Calculated properties

Calculations on Pb2ZrTiO6 (space group Fm-3m) with GGA-PBE yield a cell volume per atom of 13.5 Å³/atom.
Calculations on TiTa$_2$NbC$_4$ (space group #12) (+1% uniaxial deformation along [100]) with r²SCAN yield a calculated bandgap energy of 0.00 eV.
With MACE-MPA-0 (machine-learned potential), we obtain for Y3AlO6 (space group R3) a modulus of rigidity (Hill average) of 68.28 GPa, a Young's modulus E in the Hill approximation of 177.9 GPa, a C11 of 277.1 GPa, a C12 of 136.6 GPa, a C13 of 92.47 GPa and a C33 of 194.5 GPa.
With GGA-PBEsol, we obtain for AgCu$_2$Al (space group #156) (remark: doubtful) a D(E) averaged from about 0.4 eV below to about 0.4 eV above E$_F$ of 0.255 states/eV per atom.
Calculations on Ca3ZrCAs2 (space group P-6m2) with GGA-PBE yield a D(E) averaged from about 0.2 eV below to about 0.2 eV above E$_F$ of 0.405 states/eV per atom.
Calculations on TiSi$_2$O$_6$ (space group #21) (at 3 GPa) with GGA-PBE yield a calculated bandgap energy of 4.27 eV.
Calculations on ordered InGa$_{0.5}$Al$_{0.5}$S$_3$ (space group #146) with PBE+D3 yield a m$_e$* of 0.10 m₀.
With PET-OMat-S (machine-learned potential), we obtain for Ge3SSeTe (space group P3m1) a softest optical mode frequency at q = 0 (negative if unstable) of 46.46 1/cm.
With CHGNet 0.3.0 (machine-learned potential), we obtain for CuIn$_2$GeO$_6$ (space group #187) (ε$_{biax}$ = -2.4% in the (0001) plane) an E(ε) − E(0) of 4.186 meV atom⁻¹ and a mean in-plane stress (negative in compression) of -2.472 GPa.
With GGA-PBE, we obtain for MgZnIn4O8 (space group F-43m) (-1% biaxial strain in the (001) plane) a m$_e$* of 0.20 m₀.
With HSE06@PBE, we obtain for a sheet of SnSSe a calculated bandgap energy of 1.66 eV.
Calculations on Sc$_3$CoBC$_3$ (space group #8) with GGA-PBE yield a smallest first-neighbour distance of cobalt of 2.091 Å and a d$_{max}$ from Co to its first coordination shell of 2.169 Å.
With GGA-PBEsol, we obtain for ScVSiGe (space group #26) a D(E) averaged from about 0.2 eV below to about 0.2 eV above E$_F$ of 0.403 states/eV per atom.
With LDA, we obtain for BaSnTi$_2$O$_6$ (space group #25) (remark: doubtful: it includes the strain energy of another functional's geometry) a formation enthalpy of -3.05 eV atom⁻¹.
With PET-MAD-S 1.6+D3(BJ) (machine-learned potential), we obtain for Bi$_3$InS$_3$Se$_3$ (space group #160) (under biaxial strain of +2% in the (001) plane, other dimensions fixed) an E(ε) − E(0) of 7.043 meV atom⁻¹ and a mean in-plane stress (negative in compression) of 2.057 GPa.
With GGA-PBE, we obtain for Sr2NbSnO6 (space group Fm-3m) a D(E) averaged from about 0.2 eV below to about 0.2 eV above E$_F$ of 0.212 states/eV per atom.
Calculations on Sr$_2$TiSnO$_6$ (space group #123) (P4/mmm chemical order, 33% hetero-pairs) with LDA (remark: doubtful: it includes the strain energy of another functional's geometry) yield a ΔE relative to the Fm-3m configuration of 9.642 meV atom⁻¹.
With GGA-PBEsol, we obtain for δ′-Ti2N (space group I41/amd) (+3% biaxial strain in the (001) plane) a cell volume per atom of 12.8 Å³/atom. Experimentally, unstrained Ti2N (I41/amd) has a volume of 12.58 Å³/atom (diffraction).
With GGA-PBEsol, we obtain for Ba$_2$BiNbO$_6$ (space group #123) (remark: doubtful: it includes the strain energy of another functional's geometry) a formation enthalpy of -2.43 eV atom⁻¹.
With GGA-PBEsol, we obtain for KTiPCl (space group #160) a ⟨v$_F$⟩ of 1.020 10⁵ m/s and a maximum site-projected spin moment of 0.676 μB.
Calculations on La$_2$TiFeO$_6$ (space group #123) with HSE yield a net spin moment of 0.16 μB/atom.
Calculations on rock-salt LaTe (space group Fm-3m) with LDA yield a C44 of 7.64 GPa and a Voigt-Reuss-Hill Poisson ratio ν$_{VRH}$ of 0.338.
Calculations on Nb2S5 (space group P2/m) (at 4 GPa) with GGA-PBEsol yield a D(E) averaged from about 0.2 eV below to about 0.2 eV above E$_F$ of 0.529 states/eV per atom and an enthalpy difference with respect to the I4/mmm structure of -403.1 meV atom⁻¹.
With GGA-PBE, we obtain for Cu2FeGeS4 (space group Fmm2) (+4.5% shear strain between [010] and [001]) a net spin moment of 0.00 μB/atom.